Compound, Symmetry, Case, Method, Result, experiment
MnFe14Co, Cmmm, -0.5% uniaxial strain along [100], PET-OMat-S (machine-learned potential), "energy relative to the unstrained cell 0.145 meV/atom; uniaxial stress, positive in tension -0.828 GPa", -
Co5Ni3Pt2, No. 38, -, DFT-PBEsol, density 12.40 g/cm³; mean distance to the nearest neighbour 2.473 Å; lattice constant a 4.075 Å; lattice constant b 2.588 Å; lattice constant c 21.87 Å; mean distance from the Pt site to its 12 nearest neighbours 2.560 Å, -
red lead (Pb3O4), -, "(100) biaxial strain, ε = -2%", DFT (r2SCAN), "energy relative to the unstrained cell 2.675 meV/atom; mean in-plane stress, positive in tension -1.062 GPa", -
ilmenite-type zinc metastannate, -, uniaxial strain ∥ [0001]: -2%, r2SCAN0, calculated band gap 4.52 eV, "unstrained ZnSnO3 (R-3): optical gap 3.7 eV (at an unstated temperature, by optical absorption)"
YPtAlGe, No. 63, -, DFT-PBEsol, volume 19.0 Å³ per atom, -
Nb6AgPd3, No. 38, -, PET-OMat-S (machine-learned potential), bulk modulus 161 GPa, -
IrPtRh4Ni2Al8, Imm2, -4.5% uniaxial strain along [001], MACE-MPA-0 (machine-learned potential), "energy relative to the unstrained cell 15.79 meV/atom; uniaxial stress, positive in tension -7.201 GPa", -
MgTaPd6, No. 123, -, HISS, lowest optical phonon at the zone centre (negative if imaginary) 99.38 cm⁻¹, -
NaLiHfF6, No. 149, -, DFT (r2SCAN), volume 12.0 Å³ per atom, -
AgCuHgSnSe4, No. 39, -, hybrid DFT (HSE06), calculated band gap 0.00 eV, -
Hg2Zn3S2Te3, R3m, -, N12, energy of formation -0.29 eV per atom, -
VS2 (vanadium disulfide), No. 205, parallel (FM) spin order, DFT (r2SCAN), net moment 1.00 μB per atom, -